Computed values

[DSH] Ag1 Na1 O4 P1 Tl1 (space group I4̄, no. 82), lattice parameters set to KNaTlPO₄ values: calculated electronic band gap = 5.3 eV
[WC] Mg1 Se4 Sn2 Sr1 (space group Cmmm, no. 65), (100) in-plane biaxial strain of +3%: calculated electronic band gap = 0.0 eV
[r²SCAN] Pt3 Sc4 Zn1 (space group P4/mmm, no. 123), (001) in-plane biaxial strain of -1.6%: calculated electronic band gap = 0.0 eV
[HSE] Cl1 Lu1 O4 Sb2 (space group P4/mmm, no. 123): calculated electronic band gap = 1.8 eV
[HSE12] Bi1 O6 Pb2 Sc1 (space group R3̄, no. 148), +1.5% [0001] uniaxial strain, lateral dimensions fixed: calculated electronic band gap = 3.1 eV
[CAM-B3LYP] Ag1 Cd1 S4 Tl1 Zn1 (space group C2, no. 5): calculated electronic band gap = 4.0 eV
[GGA-PBEsol] RbKAg2Te2 (space group P-3m1): calculated electronic band gap = 0.4 eV
[r²SCAN] Hf1 O6 Sc1 Ta1 (space group P3̄1c, no. 163): calculated electronic band gap = 4.0 eV
[HSE] P2 Sn1 Zn1 (space group Aem2, no. 39): calculated electronic band gap = 1.3 eV; vs expt.: P2 Sn1 Zn1 (chalcopyrite, I-42d): band gap = 1.6 eV
[GGA-PBEsol] Fe1 Ni9 Zn2 (space group P4/mmm, no. 123), (001) in-plane biaxial strain of -2%: calculated electronic band gap = 0.0 eV
[r²SCAN] Pb5 S2 Se1 Te2 (space group I4mm, no. 107), at a pressure of 1 GPa: calculated electronic band gap = 0.7 eV
[r²SCAN+rVV10] Ti4PtNiAl6 (space group Imm2): calculated electronic band gap = 0.0 eV
[HSE] Al1 Au1 Pt2 (space group P4/mmm, no. 123): calculated electronic band gap = 0.0 eV
[HSE12s] N2 Nb1 O4 Sr2 Ta1 (space group I4, no. 79): calculated electronic band gap = 3.0 eV
[AM05] Au3Mg (space group I4/mmm), +1% uniaxial strain along [001]: calculated electronic band gap = 0.0 eV
[CAM-B3LYP] orthorhombic PbO, uniaxial strain ∥ [001]: +0.8%: calculated electronic band gap = 5.9 eV; vs expt.: unstrained PbO (massicot, Pbcm): band gap = 2.8 eV
[r²SCAN] Pt1 S3 Se1 Ta1 (space group P3m1, no. 156): calculated electronic band gap = 0.0 eV
[r²SCAN] Pb3Si2C3 (space group Fmm2): calculated electronic band gap = 0.0 eV
[B3LYP] Se5 Te3 Zn8 (space group Cm, no. 8): calculated electronic band gap = 2.1 eV
[PBEsol+DMFT] As2 Fe3 O8 (space group P1̄, no. 2), (001) biaxial strain, ε_∥ = +2%, ε_⊥ = 0: calculated electronic band gap = 2.3 eV
[HSE] H4 Mg1 Na2 (space group I4/mmm, no. 139): calculated electronic band gap = 4.5 eV
[HSE06+D3(BJ)] S (space group C2/m), at 4 GPa: calculated electronic band gap = 0.5 eV; vs expt.: S (native sulfur, Fddd) at ambient pressure: band gap = 2.6 eV (approximate)
[r²SCAN] Hf1 La2 Ni1 O6 (space group R3̄, no. 148) (remark: not the ground state): calculated electronic band gap = 2.9 eV
[HSE] Ga4 In1 P4 Sb1 (space group Imm2, no. 44), (001) biaxial strain, ε_∥ = +2%, ε_⊥ = 0: calculated electronic band gap = 0.7 eV
[HSE] Ga1 Hf4 Mo1 (space group P4/mcc, no. 124), lattice parameters set to Hf₄FeGa values: calculated electronic band gap = 0.0 eV
[WC] Cd2 S1 Se1 (space group R3̄m, no. 166), +3% shear deformation between [11̄00] and [112̄0]: calculated electronic band gap = 0.0 eV
[HSE] Ga2SnTe (space group I-42d), +1.5% uniaxial strain along [100]: calculated electronic band gap = 0.5 eV
[mBEEF] Mn1 Ru3 Ti2 (space group P4/mmm, no. 123), lattice parameters set to V₂MnRu₃ values: calculated electronic band gap = 0.0 eV
[TASK] F4 O2 Os1 (space group P6₁, no. 169), (0001) in-plane biaxial strain of +1.5%: calculated electronic band gap = 2.5 eV
[r²SCAN] Ba1 Pb3 (space group R3̄m, no. 166), uniaxial strain ∥ [0001]: +1.5%: calculated electronic band gap = 0.0 eV; vs expt.: unstrained Ba1 Pb3 (R-3m): band gap = 0 eV (a metal, no gap)
[PBE0@PBE] Ag1 Bi2 Cl1 S3 (space group P2₁/m, no. 11), (001) in-plane biaxial strain of +1%: calculated electronic band gap = 1.9 eV
[evGW0@r²SCAN] Sr2PbH8 (space group C2/m), on the lattice of Sr2SnH8: calculated electronic band gap = 3.0 eV